VWNb2S8 (space group Pmm2) was studied in rVV10 (remark: doubtful), where its magnetic moment equals 0.2 μB/atom.
CoGaF6 (space group R-3) was studied in MS0, where its magnetic moment equals 0.5 μB/atom.
Within DFT-PBEsol, Ni2Pd2PtFe3 (space group Amm2) (under biaxial strain of -1% in the (010) plane) is found to have a magnetic moment of 1.3 μB/atom.
Fe3Sn (space group P63/mmc) was studied in DFT-HSE06, where its magnetic moment equals 2.2 μB/atom. Experiment gives Fe3Sn (P63/mmc) a net moment of 1.7 μB/atom (at 2 K, by SQUID magnetometry, on a single crystal).
CoTi5 (space group P4/mmm) was studied in HSEsol, where its magnetic moment equals 0.1 μB/atom.
CoPd2K2S4 (space group Fmmm) (↑↓↑↓ spin stacking of (100) planes) was studied in OFR2, where its magnetic moment equals 0.0 μB/atom.
V5S8 (space group C2/m) was studied in DFT-r2SCAN, where its magnetic moment equals 0.7 μB/atom.
Within DFT (LDA), B20-type MnGe (ε_[001] = -1.5%, uniaxial) is found to have a magnetic moment of 1.0 μB/atom. In experiments on unstrained MnGe (cubic B20 (FeSi type), P213), the saturation moment per atom is 1 μB (ceramic, high-field magnetisation).
Tl2TiFCl4 (space group P4/mmm) was studied in DFT-r2SCAN, where its magnetic moment equals 0.1 μB/atom.
NiCo4Fe4Mn (space group P4mm) was studied in DFT-r2SCAN, where its magnetic moment equals 2.1 μB/atom.
C12H36Br2P4Tc (space group I-42m) (at 3 GPa) was studied in rev-vdW-DF2, where its magnetic moment equals 0.0 μB/atom.
Within DFT-PBEsol, Co8AgNiPt2 (space group P2/m) (ε_[010] = +1%, uniaxial) is found to have a magnetic moment of 1.3 μB/atom.
VAlO3 (space group P63/mmc) was studied in DFT-r2SCAN, where its magnetic moment equals 0.4 μB/atom.
CrNaS2 (space group P-3m1) (same cell size and shape as NaRhS2) was studied in LC-ωPBE, where its magnetic moment equals 0.8 μB/atom.
FeZn6Ga6 (space group C2/m) was studied in TPSS, where its magnetic moment equals 0.1 μB/atom.
Within DFT-r2SCAN, Al5Mn2Mo (space group I4/mmm) (ε_[100] = -1.5%, uniaxial) is found to have a magnetic moment of 0.6 μB/atom.
Within DFT-PBEsol, MnPt2Co3 (space group C2/m) is found to have a magnetic moment of 1.4 μB/atom.
Within SCAN, Pt2CoSc3 (space group P4/mmm) (under biaxial strain of +1.5% in the (001) plane) (remark: doubtful) is found to have a magnetic moment of 0.1 μB/atom.
Rh2AgCu3 (space group P4/mmm) was studied in r2SCAN+rVV10, where its magnetic moment equals 0.3 μB/atom.
FePdS2 (space group P-6m2) (-3% uniaxial strain along [0001], other dimensions held) was studied in DFT-r2SCAN, where its magnetic moment equals 0.6 μB/atom.
Within DFT-r2SCAN, Pt5Cr (space group Pm) (same cell size and shape as CrAu5) is found to have a magnetic moment of 0.0 μB/atom.
MnLaOTe2 (space group C2/m) was studied in PBEsol+SOC, where its magnetic moment equals 0.8 μB/atom.
Within WC, VNi2AgS4 (space group P-42m) is found to have a magnetic moment of 0.2 μB/atom.
Within DFT-r2SCAN, Pd7Pt3Fe2 (space group C2/m) ([010]–[100] shear strain: +3.6%) is found to have a magnetic moment of 0.8 μB/atom.